Simulation summary

[GGA-PBE] ordered Hf0.5Zr0.5O2 (P-4m2): lattice parameter a = 3.608 angstrom, cell parameter along the c axis = 5.247 angstrom
[GGA-PBEsol] Al4CoIr (P4/mmm): lattice parameter a = 4.176 angstrom, cell parameter along the c axis = 5.421 angstrom
[GGA-PBE] GeSi13 (R3m), P substituting for Si (site 5 of 13), 1 in 39: lattice parameter a = 3.879 angstrom, cell parameter along the c axis = 66.38 angstrom, mean distance between the dopant and its 4 nearest neighbours = 2.362 angstrom, volume change per atom = -0.585 %
[r²SCAN] Li2MgBi (P4/mmm), In substituting for Bi, 1 in 8: lattice parameter a = 4.357 angstrom, cell parameter along the c axis = 4.382 angstrom, mean distance between the dopant and its 12 nearest neighbours = 3.091 angstrom, volume change per atom = -0.462 %
[r²SCAN] ordered In0.5Ga0.5Te (P4/mmm): lattice parameter a = 4.268 angstrom, cell parameter along the c axis = 6.142 angstrom
[GGA-PBE] Al2BLaRu2 (P4/mmm), Co atom occupying a Ru lattice site, substituted fraction x = 1/8: lattice parameter a = 4.191 angstrom, cell parameter along the c axis = 5.706 angstrom, mean distance between the dopant and its 2 nearest neighbours = 2.046 angstrom, volume change per atom = -1.137 %
[GGA-PBE] PtTe2, thin film exposing the (10-10) face, approximately 10 Å thick: lattice parameter a = 4.086 angstrom, lattice parameter b = 5.371 angstrom, avg. NN distance r_NN = 2.671 angstrom, distance between the outermost atomic planes = 9.090 angstrom
[GGA-PBE] ordered Ge0.5Si0.5O2 (P2_1), Ga atom occupying a Si lattice site, substituted fraction x = 1/4: lattice parameter a = 5.144 angstrom, lattice parameter b = 5.179 angstrom, cell parameter along the c axis = 7.201 angstrom, mean distance between the dopant and its 4 nearest neighbours = 1.838 angstrom, volume change per atom = 3.347 %
[r²SCAN+D3(BJ)] MnS2 (P-1): lattice parameter a = 6.053 angstrom, lattice parameter b = 6.158 angstrom, cell parameter along the c axis = 6.191 angstrom, D_calc = 4.125 g/cc, avg. NN distance r_NN = 2.203 angstrom, average interlayer spacing = 5.890 angstrom [lab value: MnS2 (pyrite, Pa-3): density 3.4835 g/cm³ (293 K, X-ray lattice constant)]
[GGA-PBEsol] HfTiN (Cmmm), Pb substituting for Ti, 1 in 8: lattice parameter a = 7.151 angstrom, lattice parameter b = 7.414 angstrom, cell parameter along the c axis = 3.164 angstrom, mean distance between the dopant and its 3 nearest neighbours = 2.491 angstrom, volume change per atom = 3.417 %
[GGA-PBEsol] theta-Al2O3, Cl atom occupying an O lattice site (site 2 of 3), substituted fraction x = 1/18: lattice parameter a = 12.06 angstrom, lattice parameter b = 2.955 angstrom, cell parameter along the c axis = 5.756 angstrom, mean distance between the dopant and its 3 nearest neighbours = 2.245 angstrom, volume change per atom = 5.318 %
[GGA-PBEsol] HfNbO8Ti2 (Cmm2), P atom occupying an O lattice site (site 2 of 4), substituted fraction x = 1/16: lattice parameter a = 6.631 angstrom, lattice parameter b = 6.543 angstrom, cell parameter along the c axis = 6.261 angstrom, mean distance between the dopant and its 3 nearest neighbours = 2.442 angstrom, volume change per atom = 0.858 %
[PBE+D3(BJ)] SnPtS2Se2 (Pm): lattice parameter a = 6.415 angstrom, lattice parameter b = 3.709 angstrom, cell parameter along the c axis = 10.81 angstrom
[GGA-PBEsol] Ga2NAs (R3m), S substituting for N, 25% S: lattice parameter a = 3.763 angstrom, cell parameter along the c axis = 18.23 angstrom, mean distance between the dopant and its 4 nearest neighbours = 2.520 angstrom, volume change per atom = 9.468 %
[GGA-PBEsol] Mg5HgSTe5 (Cm): lattice parameter a = 16.47 angstrom, lattice parameter b = 4.482 angstrom, cell parameter along the c axis = 10.61 angstrom, D_calc = 4.361 g/cc, avg. NN distance r_NN = 2.681 angstrom, angle β between the conventional lattice vectors a and c = 105.3 deg
[GGA-PBE] chalcopyrite MgSiP2 (I-42d), In substituting for Si, 25% In: lattice parameter a = 5.790 angstrom, cell parameter along the c axis = 10.62 angstrom, mean distance between the dopant and its 4 nearest neighbours = 2.535 angstrom, volume change per atom = 5.230 %
[GGA-PBEsol] CrB-type NiZr, Mn atom occupying a Ni lattice site, 8.33% Mn doping: lattice parameter a = 3.241 angstrom, lattice parameter b = 9.829 angstrom, cell parameter along the c axis = 4.047 angstrom, mean distance between the dopant and its 9 nearest neighbours = 2.656 angstrom, volume change per atom = -0.277 %
[GGA-PBEsol] CGe6Sn (P3m1): lattice parameter a = 3.894 angstrom, cell parameter along the c axis = 12.86 angstrom
[r²SCAN] B1 NZr, F atom occupying a N lattice site, substituted fraction x = 1/16: lattice parameter a = 4.606 angstrom, mean distance between the dopant and its 6 nearest neighbours = 2.490 angstrom, volume change per atom = 1.216 %
[GGA-PBEsol] Ta2O5 (Cmmm): lattice parameter a = 3.846 angstrom, lattice parameter b = 13.02 angstrom, cell parameter along the c axis = 3.865 angstrom
[GGA-PBEsol] Ag2CuSn (P2_1/m): lattice parameter a = 4.889 angstrom, lattice parameter b = 4.547 angstrom, cell parameter along the c axis = 6.040 angstrom, D_calc = 9.845 g/cc, avg. NN distance r_NN = 2.740 angstrom, angle β between the conventional lattice vectors a and c = 90.34 deg
[r²SCAN] Ba2OI2 (Ibam): lattice parameter a = 7.578 angstrom, lattice parameter b = 14.10 angstrom, cell parameter along the c axis = 6.836 angstrom [lab value: a = 7.492, b = 13.909, c = 6.747 Å (re-indexed published powder X-ray pattern, on the paper's own axes)]
[GGA-PBE] MnZnS2 (Cm): lattice parameter a = 6.627 angstrom, lattice parameter b = 3.879 angstrom, cell parameter along the c axis = 6.773 angstrom
[GGA-PBEsol] FeNi2 (I4/mmm), Co atom occupying a Fe lattice site, 11.1% Co doping: lattice parameter a = 2.468 angstrom, cell parameter along the c axis = 10.45 angstrom, mean distance between the dopant and its 12 nearest neighbours = 2.456 angstrom, volume change per atom = -0.163 %
[GGA-PBE] Ta (Im-3m): lattice parameter a = 3.320 angstrom [lab value: a = 3.3 Å (bcc, 298 K)]
[GGA-PBEsol] N5Sc4Y (I4/mmm): lattice parameter a = 3.232 angstrom, cell parameter along the c axis = 22.74 angstrom, D_calc = 4.738 g/cc, avg. NN distance r_NN = 2.213 angstrom, mean interatomic distance between yttrium and its 6 nearest neighbouring atoms = 2.318 angstrom
[GGA-PBEsol] magnetite (Fe3O4), Mn atom occupying a Fe lattice site (6-fold site), substituted fraction x = 1/12: lattice parameter a = 8.246 angstrom, mean distance between the dopant and its 6 nearest neighbours = 1.930 angstrom, volume change per atom = -0.754 %
[GGA-PBEsol] Al2AsGa2N3 (Pm), C atom occupying a N lattice site (site 2 of 3), 16.7% C doping: lattice parameter a = 5.567 angstrom, lattice parameter b = 3.216 angstrom, cell parameter along the c axis = 5.966 angstrom, mean distance between the dopant and its 4 nearest neighbours = 1.989 angstrom, volume change per atom = -0.055 %
[GGA-PBEsol] L10 NiPt, Pd atom occupying a Pt lattice site, substituted fraction x = 1/16: lattice parameter a = 2.681 angstrom, cell parameter along the c axis = 3.564 angstrom, mean distance between the dopant and its 12 nearest neighbours = 2.630 angstrom, volume change per atom = -0.125 %
[PBE+D3(BJ)] W2Se3Te (Pmn21), I substituting for Se (site 1 of 3), 16.7% I: lattice parameter a = 3.346 angstrom, lattice parameter b = 13.49 angstrom, cell parameter along the c axis = 5.761 angstrom, mean distance between the dopant and its 3 nearest neighbours = 2.821 angstrom, volume change per atom = 3.337 %
[PBE+D3(BJ)] BiSb3Se2Te4 (Cm): lattice parameter a = 19.77 angstrom, lattice parameter b = 4.214 angstrom, cell parameter along the c axis = 7.308 angstrom, D_calc = 6.829 g/cc, avg. NN distance r_NN = 2.989 angstrom, angle β between the conventional lattice vectors a and c = 97.03 deg
[GGA-PBE] hcp Mg (P6_3/mmc): lattice parameter a = 3.189 angstrom, cell parameter along the c axis = 5.209 angstrom, D_calc = 1.759 g/cc, avg. NN distance r_NN = 3.189 angstrom, mean interatomic distance between magnesium and its 12 nearest neighbouring atoms = 3.190 angstrom [lab value: a = 3.209, c = 5.209 Å (hcp), density 1.74 g/cm³ (cast)]